DFT results

| Crystal | Symmetry | Case | Functional | Remark | Result | measured |
|---|---|---|---|---|---|---|
| ordered TaAs<sub>0.5</sub>P<sub>0.5</sub> | Imm2, orthorhombic | -0.5% [010] uniaxial strain | DFT (PBE) | - | mean atomic volume 16.7 Å³ per atom | - |
| B20 RhSi | - | - | MACE-MPA-0 (machine-learned potential) | without LO-TO splitting | highest-frequency Γ mode without LO–TO splitting 328 cm-1 | - |
| W<sub>6</sub>PdZn | P4/mmm, tetragonal | -0.8% [110] uniaxial strain | PET-OMAD-S (machine-learned potential) | - | mean atomic volume 15.1 Å³ per atom | - |
| MgTl2As2 | R-3m | - | DFT (PBE) | - | wavenumber of the lowest-lying optical phonon at the Brillouin zone centre (negative if imaginary) 31.36 cm-1 | - |
| TaCoB | Pmmn, orthorhombic | - | DFT (PBE) | - | mean atomic volume 10.9 Å³ per atom | - |
| NaFe<sub>5</sub>Ta<sub>4</sub>O<sub>18</sub> | Cm, monoclinic | - | PBE+U | - | E<sub>f</sub> -2.46 eV per atom | - |
| B2 ErZn | Pm-3m, cubic | -1% [110] uniaxial strain | r2SCAN+D4 | - | magnetic moment 1.44 Bohr magnetons per atom | - |
| HfRuTiN<sub>3</sub> | P3m1, trigonal | - | DFT-LDA | - | electronic DOS in a window of about ±0.2 eV centered on the Fermi energy 0.438 states/eV per atom | - |
| TiF<sub>2</sub> | Fm-3m, cubic | - | SevenNet-l3i5 (machine-learned potential) | - | incompressibility 129 GPa | - |
| Mg3Sn2O5 | I4/mmm | - | DFT (PBE) | without LO-TO splitting | highest-frequency Γ mode without LO–TO splitting 592 cm-1 | - |
| BiCrO3 | P4mm | at 6 GPa | DFT-LDA | - | maximum site-projected spin moment 2.781 μB | BiCrO3 (C2/c) at ambient pressure: ordered moment = 2.55 μB (for Cr, by neutron diffraction) |
| Ru<sub>11</sub>Pt | Pmm2, orthorhombic | - | SevenNet-l3i5 (machine-learned potential) | - | E<sub>f</sub> 0.01 eV per atom | - |
| MnAu<sub>2</sub> | I4/mmm, tetragonal | at a pressure of 10 GPa | DFT (PBE) | - | Drude plasma frequency for light polarized along c 6.235 eV; ρ<sub>0λ</sub> averaged over transport directions 11.49 10⁻¹⁶ Ω m²; product of resistivity and electron mean free path in the ab plane 10.69 10⁻¹⁶ Ω m²; out-of-plane (c-axis) ρλ product 13.50 10⁻¹⁶ Ω m² | - |
| GeC<sub>3</sub> | Imm2, orthorhombic | - | DFT (PBE) | - | theoretical minimum vertical band gap 0.833 eV | - |
| BiAlO<sub>3</sub> | C2/m, monoclinic | - | DFT (PBE) | - | mean atomic volume 13.0 Å³ per atom | - |
| LaSmCuO4 | I4mm | - | DFT (PBE) | - | magnetic moment 0.69 Bohr magnetons per atom | - |